As measured, Hf3Si2 (P4/mbm) has a = 6.988, c = 3.675 Å (X-ray diffraction). At the SCAN level, tetragonal Hf3Si2 [P4/mbm, No. 127] shows a cell parameter a of 6.977 Å and a c of 3.618 Å.

At the HISS level, orthorhombic SrMgSnSe4 [Fdd2, No. 43] (based on the r²SCAN-rVV10 crystal structure) shows a calculated direct band gap of 3.26 eV.

As measured, GaNb4S8 (F-43m) has a volume of 19.15 Å³/atom (50 K, diffraction). At the PBEsol level, lacunar spinel GaNb4S8 shows an atomic volume of 18.8 Å³/atom.

When InTaO4 (P2/c) is measured, the bulk modulus is 179 GPa (wolframite). According to PBE+D3, wolframite indium orthotantalate has an incompressibility of 173 GPa.

Experiment gives BiSI (Pnma) a formation enthalpy of -120 kJ/mol (at 298 K, by electromotive force measurements). According to RPBE, demicheleite-(I) (bismuth thioiodide) [Pnma, No. 62] (remark: it relaxed far from the starting structure) has a formation energy of -0.41 eV atom⁻¹.

In experiments on CaZn2P2 (P-3m1), the volume is 19.31 Å³/atom (diffraction). At the HSEsol level, trigonal CaZn2P2 [P-3m1, No. 164] shows an atomic volume of 18.7 Å³/atom.

In experiments on IrSb3 (Im-3), the Debye temperature is 303 K (skutterudite). According to PBE0, skutterudite iridium triantimonide has a Debye temperature of 318 K.

When LaInO3 (Pnma) is measured, a = 5.94, b = 8.216, c = 5.723 Å (295 K, diffraction, on the paper's own axes). According to revPBE+D3, orthorhombic lanthanum indium oxide has a cell parameter a of 5.979 Å, a b of 8.278 Å and a c of 5.739 Å.